Simulation summary

CaZn2P2 [P-3m1], -0.75% biaxial strain in the (11-20) plane / PBE+D3 / V/N 19 Å3/atom; vs lab value: unstrained CaZn2P2 (P-3m1): volume 19.31 Å³/atom (diffraction)
LaAgOS [#156] / DFT-PBE / V/N 22 Å3/atom; vs lab value: LaAgOS (P4/nmm): volume 18.53 Å³/atom (diffraction)
β-Fe<sub>2</sub>PO<sub>5</sub> / DFT (r2SCAN) / V/N 11 Å3/atom; vs lab value: volume 11.08 Å³/atom (293 K, diffraction)
monoclinic Pb2HfRuO6 [C2/m] / SevenNet-l3i5 (machine-learned potential) / V/N 13 Å3/atom
ScAlN<sub>2</sub> [#166], ordered, space group R-3m, 38% unlike pairs / PET-OMat-S (machine-learned potential) / V/N 10 Å3/atom
fcc Sn / PBE+D2 / V/N 29 Å3/atom; vs lab value: Sn (I41/amd): volume 27.06 Å³/atom (298 K, diffraction)
Rh3Al [P-6m2] / DFT-PBEsol / V/N 14 Å3/atom
HfZrTiGeO<sub>8</sub> [#82] / DFT-PBEsol / V/N 10 Å3/atom
SiO<sub>2</sub> [#182] / rigid-ion Morse (force field) (remark: doubtful) / V/N 17 Å3/atom; vs lab value: SiO2 (P3121): volume 12.56 Å³/atom (diffraction)
NiSi2 [Fm-3m], +1.5% biaxial strain in the (001) plane / GFN1-xTB (tight binding) / V/N 15 Å3/atom; vs lab value: unstrained NiSi2 (Fm-3m): volume 13.17 Å³/atom (diffraction)
NiFe [#59] / MEAM (force field) / V/N 11 Å3/atom; vs lab value: NiFe (P4/mmm): volume 11.49 Å³/atom (diffraction)
TiWN<sub>2</sub> [#166], under 1.5 GPa / PET-OMat-S (machine-learned potential) / V/N 10 Å3/atom
TiSi<sub>2</sub>O<sub>6</sub> [#5] / DFT-PBEsol / V/N 15 Å3/atom
Sn<sub>2</sub>Si<sub>3</sub>Ge<sub>5</sub> [#119], ε<sub>biax</sub> = -2.4% in the (001) plane / GFN1-xTB (tight binding) / V/N 24 Å3/atom
GeSc<sub>2</sub>Se<sub>2</sub>Te<sub>2</sub> [#119] / SevenNet-l3i5 (machine-learned potential) / V/N 27 Å3/atom
TiS2 [P-3m1] / PBE+D3(BJ) / V/N 18 Å3/atom; vs lab value: volume 18.96 Å³/atom (diffraction)
In<sub>6</sub>GaAlN<sub>8</sub> [#6], ε<sub>biax</sub> = -1% in the (001) plane / DFT-PBE / V/N 15 Å3/atom
SrTiN2 [P4/nmm], at 10 GPa / MACE-MPA-0+D3(BJ) (machine-learned potential) / V/N 13 Å3/atom
YSc<sub>2</sub>N<sub>3</sub> [#164], +2% [0001] uniaxial strain / DFT-PBEsol / V/N 12 Å3/atom
W2Mo2S7Se [Pm], -2.4% biaxial strain in the (001) plane / GFN1-xTB (tight binding) (remark: doubtful: it relaxed to a cell whose proportions differ from the given one's by over 8%) / V/N 17 Å3/atom
Al6PAs3Sb2 [Pmm2], -1.2% uniaxial strain along [010] / DFT (LDA) / V/N 24 Å3/atom
MnFeC<sub>2</sub>O<sub>6</sub> [#148], ε<sub>biax</sub> = -1.5% in the (0001) plane / PET-OMat-S (machine-learned potential) / V/N 10 Å3/atom
Hf<sub>3</sub>NbS<sub>8</sub> [#10], +1.5% [010] uniaxial strain / r2SCAN+D3(BJ) / V/N 22 Å3/atom
NiO [#166], +3% [11-20] uniaxial strain / DFT-PBEsol / V/N 9 Å3/atom; vs lab value: unstrained NiO (Fm-3m): volume 9.11 Å³/atom (diffraction)